LaNiO6At (P312); r2SCAN meta-GGA; unit-cell parameter a: 5.296 angstrom; cell parameter along the c axis: 5.194 angstrom
Sn4MgTe5 (C2/m, #12); r2SCAN meta-GGA; unit-cell parameter a: 7.721 angstrom; lattice parameter b: 4.457 angstrom; cell parameter along the c axis: 18.35 angstrom
Zr5Ge3 (P63/mcm, #193), substitutional Sb on the Ge site (Sb_Ge), 1-in-12 replacement; r2SCAN meta-GGA; unit-cell parameter a: 8.113 angstrom; cell parameter along the c axis: 5.632 angstrom; ⟨d⟩ from the doped site to its 11 NNs: 3.022 angstrom; ΔV_atom/V_atom: 1.183 %
MgRa2Sb2 (Ibam, #72); HSE06 hybrid DFT; unit-cell parameter a: 7.609 angstrom; lattice parameter b: 14.70 angstrom; cell parameter along the c axis: 7.200 angstrom
AuGa2Se4 (P-42m), Fe substituting for Ga, 1 in 8; r2SCAN meta-GGA; unit-cell parameter a: 5.348 angstrom; cell parameter along the c axis: 6.069 angstrom; ⟨d⟩ from the doped site to its 4 NNs: 2.205 angstrom; ΔV_atom/V_atom: -1.008 %
RuCaBa2O6 (I4/m, #87), substitutional S on the O site (S_O) (site 1 of 2), 8.33% S doping; DFT (PBEsol) (remark: not the ground state); unit-cell parameter a: 5.876 angstrom; cell parameter along the c axis: 8.907 angstrom; mean separation between the doped site and its nearest neighbour (NN): 2.305 angstrom; ΔV_atom/V_atom: 8.296 %
Sc5SiSe4 (I4/m, #87); r2SCAN meta-GGA; unit-cell parameter a: 8.668 angstrom; cell parameter along the c axis: 5.451 angstrom; crystallographic density Dx: 4.612 g/cc; nearest-neighbor distance averaged over all atoms: 2.666 angstrom; shortest interatomic distance: 2.605 angstrom
CuY3GeSe7 (P63, #173); HSE06 hybrid DFT; unit-cell parameter a: 10.28 angstrom; cell parameter along the c axis: 6.115 angstrom; vs experiment: a = 10.237, c = 6.057 Å (hexagonal)
Cu2GeSTe2 (Imm2, #44); r2SCAN meta-GGA; unit-cell parameter a: 4.182 angstrom; lattice parameter b: 12.25 angstrom; cell parameter along the c axis: 5.567 angstrom; crystallographic density Dx: 5.671 g/cc; nearest-neighbor distance averaged over all atoms: 2.386 angstrom; shortest interatomic distance: 2.263 angstrom
rhombohedral LaGaO3 (R-3c); HSE06 hybrid DFT; unit-cell parameter a: 5.526 angstrom; cell parameter along the c axis: 13.32 angstrom; crystallographic density Dx: 7.258 g/cc; nearest-neighbor distance averaged over all atoms: 2.062 angstrom; average distance between La and its 3 nearest neighbours: 2.409 angstrom; vs experiment: a = 5.579, c = 13.54 Å (high-temperature, LaAlO3 type, high-temperature phase, hexagonal axes); LaGaO3 (perovskite, Pnma): density 7.208 g/cm³ (from unit-cell volume)
SnGe3Se8 (C2, #5); HSE06 hybrid DFT; unit-cell parameter a: 8.598 angstrom; lattice parameter b: 9.695 angstrom; cell parameter along the c axis: 8.608 angstrom
B2 RuV, substitutional Cr on the vanadium site (Cr_V), 1-in-16 replacement; r2SCAN meta-GGA (remark: doubtful: the cells may be in different spin or electronic states, so their differences needn't come from the stated change); unit-cell parameter a: 2.997 angstrom; ΔV_atom/V_atom: 1.030 %
AcLiSbH (P3m1, #156); r2SCAN meta-GGA; unit-cell parameter a: 4.598 angstrom; cell parameter along the c axis: 4.643 angstrom
Cu3Au-type Ir3Ta, substitutional Pt on the Ir site (Pt_Ir), 1-in-24 replacement; r2SCAN meta-GGA; unit-cell parameter a: 3.907 angstrom; ⟨d⟩ from the doped site to its 12 NNs: 2.775 angstrom; ΔV_atom/V_atom: 0.169 %
orthorhombic WP2, substitutional Li on the W site (Li_W), 1-in-12 replacement; r2SCAN meta-GGA; unit-cell parameter a: 3.171 angstrom; lattice parameter b: 11.23 angstrom; cell parameter along the c axis: 4.999 angstrom; ⟨d⟩ from the doped site to its 7 NNs: 2.532 angstrom; ΔV_atom/V_atom: 0.364 %
PdTi2ZrSi4 (Pm, #6), substitutional Ge on the Si site (Ge_Si) (next to 2 Pd, 2 Si and 4 Ti), 12.5% Ge doping; r2SCAN meta-GGA; unit-cell parameter a: 5.186 angstrom; lattice parameter b: 3.701 angstrom; cell parameter along the c axis: 6.616 angstrom; ⟨d⟩ from the doped site to its 8 NNs: 2.672 angstrom; ΔV_atom/V_atom: 1.488 %
monoclinic Sc2O3; HSE06 hybrid DFT; unit-cell parameter a: 13.23 angstrom; lattice parameter b: 3.189 angstrom; cell parameter along the c axis: 7.982 angstrom
Al7GaAs4Sb4 (R3m, #160); r2SCAN meta-GGA; unit-cell parameter a: 4.187 angstrom; cell parameter along the c axis: 82.27 angstrom
Na16SbSe15 (P3m1, #156); r2SCAN meta-GGA; unit-cell parameter a: 9.355 angstrom; cell parameter along the c axis: 10.85 angstrom
Ga2In5CdAs6Sb2 (Cm, #8), two widely spaced dopants; r2SCAN meta-GGA; unit-cell parameter a: 14.99 angstrom; lattice parameter b: 16.94 angstrom; cell parameter along the c axis: 8.691 angstrom; minimum Cd–Cd separation: 7.494 angstrom
β-ZnP2 (P21/c, #14); r2SCAN meta-GGA; unit-cell parameter a: 8.810 angstrom; lattice parameter b: 7.264 angstrom; cell parameter along the c axis: 7.534 angstrom; vs experiment: a = 8.863, b = 7.288, c = 7.56 Å (on the paper's own axes)
Hg2CuTi-type CoMn2Ge; DFT (PBEsol) (remark: doubtful); unit-cell parameter a: 5.648 angstrom; vs experiment: a = 5.8 Å (polycrystal, powder XRD)
Al4Co3 (R3m, #160), substitutional Ni on the Co site (Ni_Co) (site 3 of 3), 8.33% Ni doping; DFT (PBEsol); unit-cell parameter a: 2.702 angstrom; cell parameter along the c axis: 42.70 angstrom; ⟨d⟩ from the doped site to its 12 NNs: 2.577 angstrom; ΔV_atom/V_atom: 0.132 %
Pt2Zr2Mg (P4/mbm, #127); r2SCAN meta-GGA; unit-cell parameter a: 7.574 angstrom; cell parameter along the c axis: 3.385 angstrom